DFT results

Ba<sub>3</sub>SiI<sub>2</sub> (Fddd) was studied in r²SCAN+rVV10, where its volume equals 43 Å³/atom. Experimentally, it has a volume of 43.50 Å³/atom (diffraction).
Within r²SCAN shifted to the HSE06 gap, Na2Cr2USe6 (C2/m, no. 12) is found to have a computed onset above band gap of 0.24 eV, an onset of direct absorption at 10 per μm of 2.69 eV, a direct absorption at 589 nm of 2.8 per μm and an efficiency of an ideal solar cell 0.5 μm thick by direct absorption of 22.4 %.
Within r²SCAN+U shifted to the HSE06 gap, MgFeO<sub>3</sub> (R-3) is found to have a refractive index at long wavelengths of 2.64, an electronic permittivity of 6.99, a refractive index at 589 nm of 3.55, a birefringence at long wavelengths of 0.254, a birefringence at 589 nm of 0.681 and an onset of direct absorption at 1 per μm of 1.77 eV.
Within r²SCAN shifted to the HSE06 gap, SrAl<sub>2</sub>TeO<sub>6</sub> (C2/c) is found to have an onset of direct absorption at 1 per μm of 4.76 eV, a computed onset above band gap of 0.05 eV, an onset of direct absorption at 10 per μm of 4.80 eV, a direct absorption at 589 nm of 0.00 per μm and an efficiency of an ideal solar cell 0.5 μm thick by direct absorption of 0.0 %.
BaZr4(PO4)6 (R-3) was studied in r2SCAN, where its electron density of states mass equals 9.1 m_e, its effective density of conduction states at 300 K equals 6.9e+20 per cm³, its distance to the next conduction band equals 0.00 eV, its hole mass equals 19 m_e, its hole density of states mass equals 19 m_e and its effective density of valence states at 300 K equals 2.1e+21 per cm³.
Within r2SCAN, SrCa<sub>2</sub>LaCo (P4/mmm) is found to have a reflectance (450 nm) of 49 %, a reflectance (550 nm) of 53 %, a reflectance (633 nm) of 53 % and a reflectance (650 nm) of 54 %.
Within r²SCAN+rVV10, C<sub>6</sub>Cl<sub>10</sub> (P2<sub>1</sub>/c) is found to have an electrons per atom (filled shells, C 2p) of 2.7, an electrons per atom (filled shells, Cl 3p) of 5.0 and a band centre from the valence band top (filled shells, Cl 3p) of -3.21 eV.
Within r2SCAN, La<sub>3</sub>Tl (Pm-3m) is found to have a reflectance (450 nm) of 61 %, a reflectance (550 nm) of 66 %, a reflectance (633 nm) of 67 % and a reflectance (650 nm) of 67 %.
C<sub>2</sub>H<sub>6</sub>N<sub>2</sub>S (P-1) was studied in r²SCAN+rVV10, where its distance to the next valence band equals 0.02 eV.
Pd<sub>6</sub>In<sub>2</sub>Te (P-62m) was studied in r2SCAN, where its states at Fermi level with spin-orbit coupling equals 0.23 per eV per atom.
Within r2SCAN, Hf3NiRu2GaAl2 (Amm2) is found to have an interband ε2 (3 eV) of 17 and an interband ε2 (5 eV) of 11.
SrSc(PO<sub>4</sub>)<sub>2</sub> (C2/m) was studied in r2SCAN, where its bulk modulus equals 62 GPa.
Within r²SCAN+rVV10, Rb3As2Br6Cl3 (P-3m1) is found to have a mean electron effective mass of 0.37 m_e.
Within r2SCAN, MoCr<sub>2</sub>Rh<sub>5</sub> (I4/mmm) is found to have a log moment slope with log volume of 1.47 and a hydrostatic bulk modulus of 234 GPa.
Within r²SCAN+rVV10, C4H7GaO8 (Ibam) is found to have an electrons per atom (filled shells, Ga 4s) of 0.5, a band centre from the valence band top (filled shells, Ga 4s) of -6.86 eV, an electrons per atom (filled shells, Ga 4p) of 0.8, a band centre from the valence band top (filled shells, Ga 4p) of -4.79 eV, an electrons per atom (filled shells, H 1s) of 0.5 and a band centre from the valence band top (filled shells, H 1s) of -6.00 eV.
Within r2SCAN, YIrPtGe2 (P4/nmm) (remark: elastically unstable) is found to have a density of 11.4 g/cm³.
C<sub>5</sub>H<sub>2</sub>Cl<sub>3</sub>N (P2<sub>1</sub>/c) was studied in r²SCAN+SOC, where its valence spin splitting equals 0.00 meV, its valence spin splitting coefficient α equals 0.00 eV Å, its conduction spin splitting equals 0.00 meV and its conduction spin splitting coefficient α equals 0.00 eV Å.
Within r²SCAN shifted to the HSE06 gap, Ca<sub>2</sub>TeO<sub>5</sub> (C2/c) is found to have a refractive index at long wavelengths of 1.83, an electronic permittivity of 3.33, a refractive index at 589 nm of 1.85, a birefringence at long wavelengths of 0.032, a birefringence at 589 nm of 0.034 and a Abbe number of 43.
K2ZnH4 (Pnma) was studied in r2SCAN, where its volume equals 16 Å³/atom.
Y<sub>2</sub>SnSe<sub>4</sub> (C2/m) was studied in r²SCAN+rVV10, where its nearest neighbours (Y–Se) equals 2.79 Å and its nearest neighbours (Sn–Se) equals 2.97 Å.
Sc<sub>2</sub>TaIr<sub>5</sub>B<sub>2</sub> (P4/mbm) was studied in r2SCAN, where its plasma frequency equals 4.59 eV, its rms Fermi velocity equals 6.39 ×10⁵ m/s, its resistivity times mean free path equals 15.6 ×10⁻¹⁶ Ω m², its lowest plasma frequency equals 1.11 eV, its highest plasma frequency equals 7.79 eV and its resistivity times mean free path along best axis equals 5.59 ×10⁻¹⁶ Ω m².
Hg-1223 (Ba<sub>2</sub>Ca<sub>2</sub>Cu<sub>3</sub>HgO<sub>8</sub>) was studied in r2SCAN, where its shear modulus equals 39.1 GPa, its Young's modulus equals 103 GPa, its Poisson ratio equals 0.32, its density equals 6.11 g/cm³, its hydrostatic bulk modulus equals 91.7 GPa and its universal anisotropy index equals 3.6. In the lab, Ba2Ca2Cu3HgO8 (Hg-1223, P4/mmm) shows a bulk modulus of 92.6 GPa (optimally doped).
RuRhPt<sub>2</sub> (Cm) was studied in r2SCAN, where its states at Fermi level with spin-orbit coupling equals 1.05 per eV per atom and its cohesive energy with spin-orbit coupling equals 5.42 eV/atom.
Cu<sub>10</sub>ZnAl<sub>6</sub> (P-31m) was studied in r2SCAN, where its field gradient Vzz (Zn) equals 1.68 ×10²¹ V/m², its field gradient's asymmetry (Zn) equals 0.00, its quadrupole coupling size (Zn) equals 4.95 MHz, its highest NQR line (Zn) equals 1.48 MHz, its field gradient Vzz (Al) equals 1.31 ×10²¹ V/m² and its field gradient's asymmetry (Al) equals 0.69.
C7H4Cl5FOTi (P21/c) was studied in r²SCAN+rVV10, where its nearest neighbours (H–C) equals 1.08 Å, its nearest neighbours (C–O) equals 1.22 Å, its nearest neighbours (C–F) equals 1.33 Å, its nearest neighbours (C–C) equals 1.38 Å, its nearest neighbours (C–Cl) equals 1.74 Å and its nearest neighbours (Ti–O) equals 2.10 Å.
Na<sub>4</sub>GaNp<sub>3</sub>S<sub>8</sub> (R-3m) was studied in r2SCAN, where its states at Fermi level with spin-orbit coupling equals 0.34 per eV per atom.
Within r2SCAN, Ni<sub>2</sub>PdZn<sub>8</sub> (C2/m) is found to have a resistivity times mean free path along worst axis of 14.9 ×10⁻¹⁶ Ω m².
Within r2SCAN, GaAlO<sub>3</sub> (Pna2<sub>1</sub>) is found to have a gap slope with pressure of 46.8 meV/GPa, a computed gap slope with log volume of -9.81 eV, a computed least direct gap slope with log volume of -9.81 eV and a hydrostatic bulk modulus of 210 GPa.
MnSb<sub>3</sub>(PO<sub>4</sub>)<sub>6</sub> (P1) was studied in r²SCAN+U, where its bulk modulus equals 72 GPa.
LiCrF<sub>4</sub> (P2<sub>1</sub>/c) was studied in r²SCAN+U, where its quadrupole coupling size (Cr) equals 22.0 MHz and its highest NQR line (Cr) equals 11.0 MHz.
Cu<sub>2</sub>Mg<sub>3</sub>(PO<sub>4</sub>)<sub>3</sub> (C2/c) was studied in r2SCAN, where its energy above hull equals 0.0 meV/atom, its cohesive energy equals 5.27 eV/atom and its density equals 3.71 g/cm³.
Within r2SCAN, Na2LiGaP2 (Cmce, no. 64) is found to have a quadrupole coupling size (Ga) of 1.35 MHz and a highest NQR line (Ga) of 0.679 MHz.